DFT results

- Ru3Cu4Al3 intermetallic (Pm), under 2.5 GPa: LDA DOS within ~0.2 eV of EF 0.492 states/eV per atom
- Cd4Sb2Se (P-6m2): PBEsol DOS within ~0.2 eV of EF 0.159 states/eV per atom
- nickel zinc gallium antimonide (Ni3Zn3GaSb) (Amm2), (001)-plane biaxial strain: -2.4%: PBEsol DOS within ~0.2 eV of EF 0.431 states/eV per atom, strain-induced change in total energy 6.876 meV atom⁻¹, mean biaxial stress (tension positive) -3.346 GPa
- CsCl-type indium monoselenide: LDA (remark: doubtful) DOS within ~0.2 eV of EF 0.409 states/eV per atom
- ordered CoGe0.5Si0.5 (Pmn21): WC DOS within ~0.2 eV of EF 0.580 states/eV per atom, near-EF spin polarization -23.19 %, maximum spin magnetic moment on a single atom 0.308 Bohr magnetons
- Ni2AsCl (P4mm), keeping the Cu2AsCl lattice: LDA DOS within ~0.2 eV of EF 0.924 states/eV per atom, average electron speed at the Fermi level 2.103 10⁵ m/s
- indium silver telluride (InAgTe2) (P-421m), ε_biax = +4.5% in the (100) plane, all other strains zero: vdW-DF-cx (remark: doubtful) DOS within ~0.2 eV of EF 0.298 states/eV per atom
- HfPtGe2 (Pmn21): PBEsol DOS within ~0.2 eV of EF 0.379 states/eV per atom
- PbSi3CGe3 (Pmm2): PBEsol (remark: doubtful) DOS within ~0.2 eV of EF 0.025 states/eV per atom
- SRO (Imma), ε_biax = +3% in the (001) plane, all other strains zero: PBEsol DOS within ~0.2 eV of EF 0.436 states/eV per atom, near-EF spin polarization -43.16 %, maximum spin magnetic moment on a single atom 1.030 Bohr magnetons, strain-induced change in total energy 24.42 meV atom⁻¹, mean biaxial stress (tension positive) 10.54 GPa [experiment: unstrained SrRuO3 (Pnma): ordered moment 1.4 μB (for Ru, neutron powder diffraction)]
- cobalt nickel ruthenium silicide (CoNiRuSi6) (Imm2): revPBE DOS within ~0.2 eV of EF 0.341 states/eV per atom
- B2 MnPd (Pm-3m): optB88-vdW (remark: not the ground state) DOS within ~0.2 eV of EF 0.560 states/eV per atom, near-EF spin polarization -53.55 %, maximum spin magnetic moment on a single atom 3.938 Bohr magnetons [experiment: MnPd (CuAuI type, P4/mmm): ordered moment 4.4 μB (for Mn, 298 K, neutron diffraction)]
- TaSi2CGe2 (P3m1), keeping the PbSi2CGe2 lattice: RPBE DOS within ~0.2 eV of EF 0.451 states/eV per atom
- RuCuGa2 intermetallic (P4/mmm), under 6 GPa: PBE DOS within ~0.2 eV of EF 0.315 states/eV per atom, average electron speed at the Fermi level 6.296 10⁵ m/s
- RuNiCu (Fmm2), at 15 GPa: PBE DOS within ~0.2 eV of EF 1.296 states/eV per atom, average electron speed at the Fermi level 2.820 10⁵ m/s
- MoHfO4F2 (Pmmm), under 2 GPa: LDA DOS within ~0.2 eV of EF 0.244 states/eV per atom
- Zr3Cu intermetallic (Pm-3m), -1.5% [111] uniaxial strain: MS2 DOS within ~0.2 eV of EF 1.223 states/eV per atom, average electron speed at the Fermi level 2.864 10⁵ m/s, strain-induced change in total energy 1.193 meV atom⁻¹, σ (uniaxial, tension positive) -1.394 GPa
- body-centered cubic titanium: PBE DOS within ~0.2 eV of EF 2.306 states/eV per atom, average electron speed at the Fermi level 2.952 10⁵ m/s
- SnVS2Se2 (P3m1): r²SCAN+D3(BJ) DOS within ~0.2 eV of EF 0.324 states/eV per atom, near-EF spin polarization 75.89 %, maximum spin magnetic moment on a single atom 1.387 Bohr magnetons
- TiTaSi4 (Amm2), +1% uniaxial strain along [010]: PBEsol DOS within ~0.2 eV of EF 0.437 states/eV per atom, strain-induced change in total energy 0.821 meV atom⁻¹, σ (uniaxial, tension positive) 1.955 GPa
- Co2PtAl intermetallic (Pmmm), (100)-plane biaxial strain: +0.8%: PBE DOS within ~0.2 eV of EF 1.194 states/eV per atom, average electron speed at the Fermi level 2.279 10⁵ m/s, near-EF spin polarization -66.95 %, maximum spin magnetic moment on a single atom 1.223 Bohr magnetons
- NbTaCN (P-6m2), (0001)-plane biaxial strain: -1%: PBEsol DOS within ~0.2 eV of EF 0.479 states/eV per atom, strain-induced change in total energy 5.437 meV atom⁻¹, mean biaxial stress (tension positive) -7.651 GPa
- hafnium zirconium titanium silicide (HfZrTi2Si4) (Pm), (001)-plane biaxial strain: +1.2%: revTPSS DOS within ~0.2 eV of EF 0.274 states/eV per atom
- B2 RuTi (Pm-3m): PBE DOS within ~0.2 eV of EF 0.257 states/eV per atom, average electron speed at the Fermi level 7.303 10⁵ m/s